Crystal  Symmetry  Case  Theory  Mean atomic volume [A^3/atom]  expt.
TaAlO4  #115  under 4 GPa  PET-OMat-S (machine-learned potential)  9.9  TaAlO4 (C2/m) at ambient pressure: volume 11.73 Å³/atom (diffraction)
ordered W0.25Mo0.75Te2  #44  -  rev-vdW-DF2  25.4  -
Ti2HfGeO8  #10  -  MACE-MPA-0+D3(BJ) (machine-learned potential)  10.8  -
hcp Ta  P63/mmc  -  PBEsol  18.1  Ta (P-421m): volume 18.34 Å³/atom (diffraction)
Bi4PO4Cl  #12  -  MACE-MPA-0 (machine-learned potential)  20.2  -
ordered NbTi0.5Hf0.5O4  #47  -  PBEsol  11.6  -
CaCdGeP2  P63mc  +1% uniaxial strain along [11-20]  PBEsol  22.7  -
In3AsSb2  #44  -  PET-MAD-S 1.6 (machine-learned potential)  32.6  -
cubic SrTiO3  Pm-3m  -2% uniaxial strain along [001]  LDA  11.4  unstrained SrTiO3 (Pm-3m): volume 11.85 Å³/atom (diffraction)
ordered Hf0.5Zr0.5NbO4  #10  -  MACE-MPA-0 (machine-learned potential)  10.9  -
ordered Zr0.5Ti0.5N  #10  -1.2% [001] uniaxial strain  r2SCAN  10.8  -
CuCoTa2  #38  -  PBEsol  14.3  -
NbN  P63mc  -  PBEsol  12.9  NbN (Fm-3m): volume 10.52 Å³/atom (diffraction)
WMgPb2O6  #225  -  PBEsol  12.5  WMgPb2O6 (Pnma): volume 12.88 Å³/atom (diffraction)
BaPbZr2O6  Amm2  -  MACE-MPA-0 (machine-learned potential)  15.3  -
ordered Zr0.5Ti0.5SSe  #156  -  optB88-vdW  22.6  -